DFT results

1. tetragonal NaHgBiS4 (I-4): DFT (PBEsol) (remark: without LO-TO splitting) highest zone-center phonon frequency 315 cm⁻¹
2. 2H-TaS2, uniaxial strain ε = +1.5% along [1-100]: r²SCAN-L density of states within about 0.2 eV of the Fermi level 0.812 states/eV per atom
3. hcp Cd, at 6 GPa: DFT (PBEsol) (remark: doubtful: the k-mesh, or the interpolation on it, may be too coarse) resistivity at 300 K 6.0 μΩ cm [experiment: Cd (P63/mmc) at ambient pressure: resistivity = 6.8 μΩ cm (polycrystal, 273 K, handbook value)]
4. trigonal InGa2N2As (P3m1), +1.2% biaxial strain parallel to (10-10): r2SCAN meta-GGA volume 16.5 Å³ per atom
5. ZrIrCoAl (F-43m), +2.4% biaxial strain in the (001) plane: DFT (PBEsol) (remark: without LO-TO splitting) highest zone-center phonon frequency 305 cm⁻¹
6. trigonal MgZn2O3 (P3m1), +3% biaxial strain parallel to (0001): LDA (VWN) computed smallest direct gap 1.191 eV [experiment: MgZn2O3 (alloy, P63mc): band gap = 3.99 eV (film, optical transmission)]
7. tetragonal VFe2Cu (I-4m2), cell parameters taken from VCuPd2: vdW-DF-cx (remark: doubtful) density of states within about 0.2 eV of the Fermi level 0.926 states/eV per atom, mean Fermi velocity 2.268 10⁵ m/s, spin polarisation near the Fermi level -57.81 %, largest spin moment on one atom 2.289 μB
8. NaScTiPbO6 (R3): r2SCAN meta-GGA static dielectric constant 20.4
9. Heusler TiPd2In: PET-OMAD-S (machine-learned potential) bulk modulus 151 GPa
10. rhombohedral KRhO2 (R-3m): r2SCAN meta-GGA density 5.720 g/cm³, mean distance to the nearest neighbour 2.223 Å, lattice constant a 3.200 Å, lattice constant c 17.09 Å, mean distance from the K site to its 6 nearest neighbours 2.636 Å
11. rhombohedral ordered In0.5GaAl0.5O3 (R-3): WC (remark: doubtful: it includes the strain energy of another functional's geometry) formation energy -2.18 eV per atom
12. tetragonal MgAg2SnTe4 (I-4), uniaxial strain ε = -2.4% along [100]: HSE06 hybrid DFT volume 33.6 Å³ per atom
13. tetragonal ordered Mg0.25Zn0.75Se (P-4m2): r²SCAN+D3(BJ) computed band gap 2.15 eV
14. monoclinic InGa2PAs2 (Cm): r2SCAN meta-GGA lowest optical phonon at the zone centre (negative if imaginary) 66.23 cm⁻¹, mean lattice thermal conductivity at 300 K 21.64 W/(m K), mean lattice thermal conductivity at 300 K with a single isotope of each element 21.84 W/(m K)
15. hexagonal BaCaOSe (P6_3mc): DFT (PBEsol) volume 26.7 Å³ per atom
16. rhombohedral Hg6ZnS2Se5 (R3m): MACE-MPA-0+D3(BJ) (machine-learned potential) (remark: without LO-TO splitting) highest zone-center phonon frequency 252 cm⁻¹
17. CuAl2-type FeGe2, at 9 GPa: AM05 net magnetic moment 0.34 μB per atom
18. TiN (P63/mmc), started as P63/mmc: DFT-LDA computed band gap 0.00 eV [experiment: TiN (phase not stated): band gap = 0 eV (metallic, no gap)]
19. AgCuGa2O4 (P-6m2), at 4.5 GPa: HSE06 hybrid DFT computed smallest direct gap 3.241 eV
20. rhombohedral Sc4In3N7 (R3m): HSE06 hybrid DFT computed band gap 1.85 eV
21. tetragonal Pt5SnSi (P4/mmm): DFT (PBEsol) volume 15.7 Å³ per atom
22. monoclinic SrTiNb2O8 (C2/m), cell parameters taken from SrGeNb2O8: r2SCAN meta-GGA computed smallest direct gap 3.465 eV
23. monoclinic TiRhCu (C2/c): vdW-DF-C09 density of states within about 0.2 eV of the Fermi level 0.496 states/eV per atom
24. TaNi2Sn (Fm-3m): HSE06 hybrid DFT (remark: without LO-TO splitting) highest zone-center phonon frequency 186 cm⁻¹